When a (110)-oriented surface of anatase-type ZrO₂ (4.2 Å film) is calculated with RPBE, the computed band gap is 2.76 eV. Measurements on bulk ZrO2 (phase not stated) find a band gap of 5.83 eV. When ordered In₁.₅Al₀.₅O₃ (space group R3) is calculated with SCAN, the computed band gap is 2.33 eV. We ran PBEsol on an atomically thin sheet of HfTaTe₄ (space group P2/m) (1 layer) and found that its computed band gap is 0.00 eV. We ran HSE06@PBE on an atomically thin sheet of PdSeO₃ (space group P2₁/m) (2 layers) and found that its computed band gap is 2.53 eV. Measurements on PdSeO3 (P21/m) find an optical gap of 2.71 eV (nanostructure, 2 layers, UV-vis absorption). When Hf₂ZrTiCl₁₆ (space group P1) is calculated with HSE06, the computed band gap is 3.79 eV. We ran GW (G0W0@PBEsol) on Cs₂LiGaF₆ (space group P3̄m1) and found that its computed band gap is 10.21 eV. We ran HSE06@PBE on α-PbF2 (space group Pnma) and found that its computed band gap is 5.48 eV. In experiments on PbF2 (phase not stated), the band gap is 5.8 eV (300 K). We ran BLYP on KSn₂AsBr₂ (space group P6̄m2) and found that its computed band gap is 0.00 eV.